According to hybrid DFT (HSE06), monoclinic HfTiMo2Si4 (Pm) (remark: doubtful: it includes the strain energy of another functional's geometry) has a formation energy of -0.5 eV per atom.

At the PET-OMat-S (machine-learned potential) level, tetragonal Ti2TaZn (P4/mmm) (remark: doubtful: the cell is unstable against strain in DFT) shows an elastic constant C11 of 133.3 GPa, an elastic constant C12 of 138.2 GPa, an elastic constant C13 of 103.9 GPa, an elastic constant C33 of 122.3 GPa and an elastic constant C44 of 75.67 GPa.

When SrO (Fm-3m) is measured, the volume is 17.01 Å³/atom (diffraction). At the DFT (r2SCAN) level, rock-salt SrO (Fm-3m) shows a volume of 17 Å³ per atom.

At the DFT-PBEsol level, orthorhombic Na2Li4AsSb (Pmm2) shows an electron effective mass of 0.23 electron masses.

According to optB88-vdW, monoclinic HgGaAsTe (Cm) has a density of states within about 0.4 eV of the Fermi level of 0.099 states/eV per atom.

At the hybrid DFT (HSE06) level, tetragonal Mo2RhPt (P4/mmm) (remark: doubtful: it includes the strain energy of another functional's geometry) shows a formation energy of -0.3 eV per atom.

According to hybrid DFT (HSE06), monoclinic NaGaAs (C2/m) ((001)-plane biaxial strain: -2%) has a calculated smallest direct gap of 1.126 eV, an energy relative to the unstrained cell of 4.683 meV/atom and a mean in-plane stress, positive in tension of -1.653 GPa.

At the WC level, monoclinic SrSF (C2/m) shows a calculated band gap of 2.5 eV.